Computed values

ZnSe (P3m1), +1% biaxial strain in the (0001) plane by r2SCANh → computed band gap E<sub>g</sub> 2.4 eV [lab value: unstrained ZnSe (F-43m): band gap = 2.67 eV (300 K, direct)]
monoclinic ZnSiPSb (Cc), under biaxial strain of +1.5% in the (001) plane, other dimensions fixed by r2SCAN+D3(BJ)-ATM → computed band gap E<sub>g</sub> 1.1 eV
SrPtO3 (Cmcm) by DFT-LDA → computed band gap E<sub>g</sub> 0.9 eV
Ga2SbBi (I-42d), on the lattice of In2SbBi by TASK → computed band gap E<sub>g</sub> 0.0 eV
chalcopyrite zinc tin phosphide (I-42d) by TASK → computed band gap E<sub>g</sub> 1.9 eV [lab value: band gap = 1.69 eV (295 K, band-to-band photoluminescence)]
rhombohedral PtSnTiS<sub>6</sub> (R3) by HSEsol+SOC → computed band gap E<sub>g</sub> 1.4 eV
monoclinic BiAgBaTe<sub>3</sub> (P2<sub>1</sub>/m) by r2SCANh → computed band gap E<sub>g</sub> 1.4 eV
SrRuTeO6 (P312), -2.4% uniaxial strain along [0001], other dimensions held by HSEsol → computed band gap E<sub>g</sub> 1.8 eV
trigonal Cd<sub>2</sub>ZnTe<sub>3</sub> (P3m1) by TPSSh → computed band gap E<sub>g</sub> 1.5 eV
trigonal InScN<sub>2</sub> (P-3m1) by r2SCAN meta-GGA → computed band gap E<sub>g</sub> 1.1 eV
tetragonal Zr<sub>3</sub>Mg (I4/mmm) by r2SCAN+D3(BJ) → computed band gap E<sub>g</sub> 0.0 eV
rhombohedral CdPt<sub>3</sub> (R-3m) by HSEsol+SOC → computed band gap E<sub>g</sub> 0.0 eV
Ca2PF (Pmmn), +3% biaxial strain in the (001) plane, other dimensions held by HSE06 hybrid DFT → computed band gap E<sub>g</sub> 2.0 eV
monoclinic Ga<sub>4</sub>In<sub>2</sub>Sb<sub>5</sub>P (Cm) by LAK (remark: doubtful: the gap is so narrow that the bands may be crossed or inverted) → computed band gap E<sub>g</sub> 0.1 eV
HgAlSI (P3m1) by optB88-vdW → computed band gap E<sub>g</sub> 0.6 eV
monoclinic CaSrBa<sub>2</sub>Se<sub>4</sub> (P2/m) by r2SCAN meta-GGA → computed band gap E<sub>g</sub> 2.4 eV
rhombohedral PbLu<sub>2</sub>I<sub>2</sub> (R-3m), under biaxial strain of -1.5% in the (0001) plane by HSE06+D3(BJ) → computed band gap E<sub>g</sub> 0.2 eV
hexagonal BiIn<sub>2</sub>Ni<sub>3</sub> (P-6m2) by HISS → computed band gap E<sub>g</sub> 0.0 eV
monoclinic InCdMgKSe<sub>2</sub>S<sub>2</sub> (C2) by evGW0@r2SCAN → computed band gap E<sub>g</sub> 3.0 eV
LaAgIn2 (R3m), on the lattice of SrAgIn2 by MS0 → computed band gap E<sub>g</sub> 0.0 eV
monoclinic ZnHg<sub>2</sub>CdTe<sub>2</sub>S<sub>2</sub> (Cm) by MS2 (remark: doubtful: the gap is so narrow that the bands may be crossed or inverted) → computed band gap E<sub>g</sub> 0.1 eV
tetragonal AlB<sub>4</sub>P<sub>4</sub>Sb (I-4) by HISS → computed band gap E<sub>g</sub> 2.1 eV
rhombohedral H<sub>4</sub>GeNCl<sub>3</sub> (R3), under 0.5 GPa by PBEsol+D3(BJ) → computed band gap E<sub>g</sub> 1.8 eV
NaGeSb (R3m) by HSE06 hybrid DFT → computed band gap E<sub>g</sub> 0.3 eV